DFT results

When a sheet of TaMoSe4 (space group Pm) (3 layers) is calculated with rVV10, the cleaving energy is 0.52 J m-2.
When the (110) surface of Y5PdIn4 (space group P4/mmm) (7.4 Å film) is calculated with hybrid DFT (HSE06), the calculated band gap is 0.00 eV.
We ran DFT (r2SCAN) on a freestanding sheet of ZrI2 (zirconium iodide) and found that its electron affinity χ is 3.80 eV.
We ran PET-OMat-S (machine-learned potential) on MgCdZnTe3 (space group C2) and found that its bulk modulus B_0 is 37 GPa.
We ran PET-MAD-S 1.6 (machine-learned potential) on the (11-20) surface plane of hexagonal V4AuAlC2 (vanadium gold aluminum carbide) (space group P-6m2) (7.2 Å thick) and found that its surface energy σ is 2.78 J m-2.
We ran DFT (r2SCAN) on the (1 0 0) surface plane of tetragonal TaMo2B2 (tantalum molybdenum boride) (space group P4/mbm) (9.1 Å thick) and found that its surface energy σ is 3.06 J m-2.
We ran DFT (PBEsol) on monoclinic SmNbO4 (samarium niobium oxide) (space group C2/c) and found that its unit-cell parameter a is 7.087 angstrom, its b is 11.03 angstrom, its unit-cell edge length c is 5.095 angstrom, its mass density is 6.763 g/cm³, its average nearest-neighbour interatomic distance is 1.965 angstrom and its β angle of the conventional unit cell is 130.7 degrees. In experiments on it, b = 11.18 Å (powder XRD, on the paper's own axes).
When the (1 0 0) surface plane of tetragonal SrPt2ZnGe (strontium platinum zinc germanide) (space group I-4m2) (4.3 Å thick) is calculated with DFT (PBEsol), the surface energy σ is 1.08 J m-2.